When La3NiAl5 (P31m) is calculated with PBEsol+DMFT, the largest screened d-shell local moment in the paramagnetic phase is 0.046 Bohr magnetons and the maximum equal-time d-shell moment is 1.023 Bohr magnetons.
We ran MACE-MPA-0 (machine-learned potential) on the Pt8Ge(001) surface (I4/mmm) (film 5.9 angstroms in thickness) and found that its surface energy per unit area is 1.77 J/m^2.
When V2Ni8AlGa (P-1) is calculated with DFT-PBEsol (remark: doubtful: it relaxed to a cell whose proportions differ from the given one's by over 8%), the polycrystalline longitudinal sound velocity is 6.245 km/s, the aggregate shear-wave velocity V_S is 3.169 km/s and the elastic-constant Debye temperature T_D is 473.6 K.
We ran DFT-r2SCAN on a neutral Vac_{Zn} center in Pd2ZnIn (P4/mmm) (32-atom simulation cell) and found that its mean radial shift ⟨Δr⟩ of the defect's first neighbours (negative if inward) is 0.009 Å and its max. displacement of host atoms is 0.065 Å.
We ran DFT-HSE06 on the (100) surface plane of bismuth cobaltite (BiCoO3) (Pnma) (film 10.9 angstroms in thickness) and found that its calculated bandgap is 1.83 eV. Experimentally, bulk BiCoO3 (tetragonal perovskite, P4mm) has a band gap of 1.7 eV (powder, soft X-ray emission and absorption).
When a Mn_{Ru} center in B20 RuGe (site fraction 1/16) is calculated with DFT (LDA) (remark: doubtful: the moment doesn't fit the electron count, so bands are partly filled on this k-mesh), the calculated gap between the highest occupied and lowest unoccupied levels is 0.000 eV.
When a (001)-oriented slab of Au3Ag4 (about 12 Å thick, with mercury in place of the outermost silver) is calculated with DFT-PBEsol, the average DOS within approximately ±0.2 eV of the Fermi level is 0.280 states/eV per atom.
When Zn3Al5 (R-3m) is calculated with DFT-r2SCAN, the volume per atom is 15.5 A^3/atom.
When MgCdSTe (P3m1) is calculated with DFT-r2SCAN, the cell parameter a is 4.347 Å and the unit-cell parameter c is 21.22 Å.
When Ca2Cu3AlSn4 (P-4m2) is calculated with SG4, the volume per atom is 21.2 A^3/atom.
When an I_{Se} center (next to 3 Cr and 1 Cu) in CuCr4AlSe8 (F-43m) (12.5% I-doped) is calculated with DFT-PBEsol (remark: doubtful: the moment doesn't fit the electron count, so bands are partly filled on this k-mesh), the calculated gap between the highest occupied and lowest unoccupied levels is 0.000 eV.
We ran TM on a Pt_{Si} center in hexagonal pentatitanium trisilicide (site fraction 1/12) (remark: doubtful: it includes the strain energy of another functional's geometry) and found that its substitution energy E_sub is 0.99 eV.
We ran DFT-HSE06 on a Co_{Ag} center in NaY2AgSe4 (P2/m) (site fraction 1/4) and found that its calculated largest energy gap near the Fermi level is 2.292 eV, its calculated gap between the highest occupied and lowest unoccupied levels is 2.292 eV, its total spin magnetic moment of the cell is 2 Bohr magnetons and its largest local magnetic moment (spin contribution) is 1.943 Bohr magnetons.
We ran DFT-r2SCAN on the FeCoPtNi(100) surface (I-4m2) (film 3.7 angstroms in thickness) and found that its average DOS within approximately ±0.2 eV of the Fermi level is 0.942 states/eV per atom and its largest local magnetic moment (spin contribution) is 3.326 Bohr magnetons.
When the Hf3ZrBi2As2(11-20) surface (P3m1) (film 9.8 angstroms in thickness) is calculated with PET-OMat-S (machine-learned potential), the surface energy per unit area is 1.19 J/m^2.
When Fr3RbCuAg3 (Fmmm) is calculated with DFT-PBEsol, the calculated bandgap is 0.00 eV.
When MnCuO2 (I4122) is calculated with DFT-PBEsol, the E_f is -1.02 eV atom⁻¹.
When Ga substituting for Sn (site 4 of 6) in AuCuInSn3 (P3m1) (1 in 18) is calculated with HSE12s, the average DOS within approximately ±0.4 eV of the Fermi level is 0.339 states/eV per atom.
When TiNiGe (Pnma) is calculated with MACE-MPA-0 (machine-learned potential), the volume per atom is 14.1 A^3/atom.
We ran DFT (LDA) on a neutral Vac_{Cd} center in MgCd6ZnSe8 (I-4m2) (32-atom simulation cell) (remark: doubtful) and found that its total spin magnetic moment of the cell is 0.282 Bohr magnetons and its largest local magnetic moment (spin contribution) is 0.039 Bohr magnetons.
When the (001) surface of FrVTe2 (C2/c) (11.3 Å film) is calculated with DFT-HSE06, the total magnetic moment per atom is 0.50 μB per atom.
We ran DFT-r2SCAN on the (001) surface of Hf2Au8Zn (Immm) (6.3 Å film) and found that its average DOS within approximately ±0.2 eV of the Fermi level is 0.268 states/eV per atom.
When the (10-10) surface of Sr2NiCu (P63/mmc) (10.8 Å film) is calculated with HSEsol, the calculated bandgap is 0.00 eV.
When a neutral Vac_{Nb} center in Ta5NbN3 (R3) (36-atom simulation cell) is calculated with HSE12s, the average DOS within approximately ±0.4 eV of the Fermi level is 0.337 states/eV per atom.